DFT results

KSrCO3F in #187, +2% equibiaxial strain in (11-20) by GGA-PBE → lattice constant a 5.391 Å, lattice constant c 4.862 Å, density 2.839 g/cm³, mean distance to the nearest neighbour 1.868 Å, shortest distance from C to its first shell of neighbours 1.302 Å, longest distance from C to its first shell of neighbours 1.307 Å; vs lab value: unstrained KSrCO3F (P-6m2): a = 5.26, c = 4.696 Å
D03 Fe3Ge by MS2 → net magnetic moment 1.5 μB/atom; vs lab value: saturation moment per atom 1.323 μB (saturation magnetisation)
ordered Sn0.125Ge0.625Si0.25 in #156 by r²SCAN → density of states within about 0.2 eV of the Fermi level 0.055 states/eV per atom
ordered MgGe0.5Si0.5N2 in #7, [001] axis strained uniaxially by +0.75% by GGA-PBE → lattice constant a 5.121 Å, lattice constant b 6.563 Å, lattice constant c 5.461 Å, density 3.716 g/cm³, mean distance to the nearest neighbour 1.871 Å, shortest distance from Ge to its first shell of neighbours 1.856 Å
Ga3Al5As8 in P3m1, P3m1 order with 12% unlike pairs by GFN1-xTB (tight binding) → volume 23 Å³/atom
SnGeC14 in Amm2 by SevenNet-0 (machine-learned potential) → shear modulus (Hill average) 201.9 GPa, Young's modulus (Hill average) 503.5 GPa, Poisson's ratio (Hill average) 0.247, longitudinal speed of sound in a polycrystal 10.66 km/s, transverse speed of sound in a polycrystal 6.183 km/s, elastic Debye temperature 1065 K
Zn2NBr in #156 by PBE+rVV10L → volume 18 Å³/atom
CaCl2-type CaBr2 in Pnnm by DFT-LDA → volume 30 Å³/atom; vs lab value: volume 32.74 Å³/atom (diffraction)